First-principles data

1. layered hexagonal GaN doped with 16.7 cat% La, held flat, clamped to the wurtzite phase's (0001) plane at +1% biaxial strain, one quasi-random Ga40La8N48 cell: PBEsol (remark: not checked against measurements) a lattice parameter 3.349 Å, lattice constant c 5.307 Å
2. AlN in the flat-layer P6_3/mmc-type hexagonal structure (planarity imposed), with B on 8.33% and Lu on 8.33% of cation sites, stress-free, one quasi-random Al40B4Lu4N48 cell: r2SCAN (remark: not checked against measurements) a lattice parameter 3.291 Å, lattice constant c 4.290 Å
3. layered hexagonal (held flat) Al0.75Sc0.25N with La on 8.33% of the cation sites, clamped to the wurtzite phase's (0001) plane at +2% biaxial strain, one quasi-random Al32Sc12La4N48 cell: r2SCAN (remark: not checked against measurements) a lattice parameter 3.362 Å, lattice constant c 4.597 Å
4. Al1 Li2 Rh1 (F4̄3m, #216): r2SCAN unit-cell parameter a 5.9607 Å [experiment: a = 6.011 Å (diffraction)]
5. vacancy-compensated Sc-doped ZnO in the layered hexagonal phase, kept flat, with 4.17% Sc and 2.08% vacancies per cation site, stress-free, one quasi-random Zn45Sc2O48 cell: PBEsol a lattice parameter 3.420 Å, lattice constant c 4.479 Å
6. La-substituted wurtzite Al₀.₇₅Sc₀.₂₅N (16.7% cation-site substitution), (0001) film at +1% biaxial strain, one quasi-random Al28Sc12La8N48 cell: PBEsol (remark: not checked against measurements) a lattice parameter 3.401 Å, lattice constant c 5.119 Å
7. Pca2₁ ZrO₂ with Ba on 3.12% and Nb on 6.25% of the cation sites, stress-free, one quasi-random Zr29Nb2BaO64 cell: r2SCAN+rVV10 (remark: not checked against measurements) a lattice parameter 5.288 Å, b-axis lattice constant 5.077 Å, lattice constant c 5.101 Å
8. vacancy-compensated Al-doped Pca2₁ HfO₂, Al on 6.25% of cation sites and vacancies on 1.56% of O sites, (001) film at +2% biaxial strain, one quasi-random Hf30Al2O63 cell: LDA (remark: not checked against measurements) a lattice parameter 5.270 Å, b-axis lattice constant 5.058 Å, lattice constant c 4.928 Å
9. wurtzite AlN co-doped with Be (4.17% of cation sites) and Zr (4.17% of cation sites), stress-free, one quasi-random Al44Be2Zr2N48 cell: HSE06 (remark: not checked against measurements) a lattice parameter 3.119 Å, lattice constant c 4.963 Å
10. layered hexagonal AlN doped with 25 cat% Sc, held flat, clamped to the wurtzite phase's (0001) plane at +2% biaxial strain, one quasi-random Al36Sc12N48 cell: r2SCAN (remark: not checked against measurements) a lattice parameter 3.288 Å, lattice constant c 4.387 Å
11. rutile TiO2 with 2 Al for Ti and 1 O vacancy in 16 formula units, lowest arrangement found, (110) film clamped to the lattice of IrO2, space group Cm, the ideal rutile cell's axes a ≤ b: r2SCAN+rVV10 (remark: not checked against measurements; the rutile cell can't hold a distortion that may lower it; for one orientation of the dopants) unit cell parameter a 4.466 Å, b-axis length 4.466 Å, lattice parameter c 3.161 Å, unit-cell volume per formula unit (V/Z) 31.52 Å^3, maximum lattice angle deviation from 90° 0.9 degrees
12. rutile TiO₂, (100) film clamped to the lattice of WO2, space group C2, the ideal rutile cell's axes: LDA (remark: not checked against measurements; one mode may be slightly unstable) unit cell parameter a 4.472 Å, b-axis length 4.860 Å, lattice parameter c 2.755 Å, unit-cell volume per formula unit (V/Z) 29.93 Å^3
13. Sc-substituted wurtzite AlN (41.7% cation-site substitution), (0001) film at -3% biaxial strain, one quasi-random Al28Sc20N48 cell: PBEsol (remark: not checked against measurements) a lattice parameter 3.219 Å, lattice constant c 5.163 Å
14. wurtzite Al₀.₆₇Sc₀.₃₃N with silicon substituted on 12.5% of cation sites and a compensating cation-vacancy concentration of 4.17% of cation sites, stress-free, one quasi-random Al24Sc16Si6N48 cell: r2SCAN+rVV10 (remark: not checked against measurements) a lattice parameter 3.243 Å, lattice constant c 4.985 Å
15. Lu-doped zinc-blende Ga₀.₇₅Sc₀.₂₅N (4.17% of cations replaced), stress-free, one quasi-random Ga34Sc12Lu2N48 cell: PBEsol (remark: not checked against measurements) a lattice parameter 4.610 Å
16. perovskite (SrTiO₃)_4 cell with 1 H inserted interstitially and Al occupying 1 of the Ti positions, lowest arrangement found, stress-free, space group P1, pseudocubic axes a ≤ b ≤ c: LDA (remark: not checked against measurements) unit cell parameter a 3.809 Å, b-axis length 3.863 Å, lattice parameter c 3.869 Å, unit-cell volume per formula unit (V/Z) 56.93 Å^3, average bond angle at the anions bridging octahedra 169.8 degrees, maximum lattice angle deviation from 90° 0.9 degrees
17. vacancy-compensated Sm-doped Pca2₁ ZrO₂, Sm on 6.25% of cation sites and vacancies on 1.56% of O sites, stress-free, one quasi-random Zr30Sm2O63 cell: r2SCAN (remark: not checked against measurements) a lattice parameter 5.307 Å, b-axis lattice constant 5.094 Å, lattice constant c 5.133 Å
18. vacancy-compensated Sc-doped Pca2₁ HfO₂, Sc on 6.25% of cation sites and vacancies on 1.56% of O sites, (111) film at +2% biaxial strain, one quasi-random Hf30Sc2O63 cell: PBEsol (remark: not checked against measurements) a lattice parameter 5.264 Å, b-axis lattice constant 5.055 Å, lattice constant c 5.090 Å
19. rocksalt-structured AlN with substitutional Yb at a cation fraction of 25%, stress-free, one quasi-random Al36Yb12N48 cell: LDA (remark: not checked against measurements) a lattice parameter 4.241 Å
20. rutile TiO₂ with 2 W_Ti + 1 V_Ti per 8 f.u., lowest arrangement found, stress-free, space group C2/m, the ideal rutile cell's axes a ≤ b: r2SCAN+rVV10 (remark: not checked against measurements; its symmetry isn't settled) unit cell parameter a 4.634 Å, b-axis length 4.634 Å, lattice parameter c 2.952 Å, unit-cell volume per formula unit (V/Z) 31.70 Å^3, maximum lattice angle deviation from 90° 0.3 degrees
21. alpha-ThSi2-type lanthanum digermanide: r2SCAN unit-cell parameter a 4.336 Å, lattice parameter c 15.404 Å [experiment: a = 4.321, c = 14.209 Å (α-ThSi2 type)]
22. L12 Al₃Lu: r2SCAN unit-cell parameter a 4.1599 Å [experiment: a = 4.19 Å]
23. La-doped zinc-blende AlN (25% of cations replaced), stress-free, one quasi-random Al36La12N48 cell: LDA (remark: not checked against measurements) a lattice parameter 4.613 Å
24. Pt9 Sc5 Si7 (P6̄, #174): r2SCAN unit-cell parameter a 9.961 Å, lattice parameter c 3.897 Å